First-principles data

Ca₂Ga₂Al₅ in P4/mmm; r²SCAN; lattice constant a 4.178 Å; lattice constant c 10.16 Å
ordered In₀.₇₅Al₀.₂₅P₀.₂₅As₀.₇₅ in Pm, Sn on the Al site, sublattice concentration 1/4; r²SCAN; lattice constant a 7.317 Å; lattice constant b 4.262 Å; lattice constant c 7.320 Å; mean distance from the doped site to its 4 nearest neighbours 2.692 Å; change in volume per atom 2.273 %
Ni₅As in C2/m; r²SCAN; lattice constant a 5.039 Å; lattice constant b 6.956 Å; lattice constant c 7.576 Å; density 9.254 g/cm³; mean distance to the nearest neighbour 2.325 Å; β of the conventional cell 95.32 °
BaPt₂Cd₄ in P4₂/mnm, In on the Cd site, sublattice concentration 1/16; r²SCAN; lattice constant a 8.448 Å; lattice constant c 4.460 Å; mean distance from the doped site to its 9 nearest neighbours 3.002 Å; change in volume per atom 0.278 %
HgZn₅S₃Se₃ in Pmm2, Cl on the S site (site 2 of 3), sublattice concentration 1/6; r²SCAN; lattice constant a 3.981 Å; lattice constant b 3.995 Å; lattice constant c 17.21 Å; mean distance from the doped site to its 4 nearest neighbours 2.596 Å; change in volume per atom 3.219 %
PdPtSb2 in P-3m1; r²SCAN; lattice constant a 4.131 Å; lattice constant c 5.631 Å
Ba₃InS₄Cl in I4/mcm; r²SCAN; lattice constant a 8.406 Å; lattice constant c 14.50 Å; vs expt.: a = 8.361, c = 14.381 Å (296 K, diffraction)
ordered In₀.₃₇₅Ga₀.₂₅Al₀.₃₇₅As in Cm, Ge on the Al site (site 1 of 3), sublattice concentration 1/9; r²SCAN; lattice constant a 13.75 Å; lattice constant b 4.141 Å; lattice constant c 14.28 Å; mean distance from the doped site to its 4 nearest neighbours 2.505 Å; change in volume per atom 0.756 %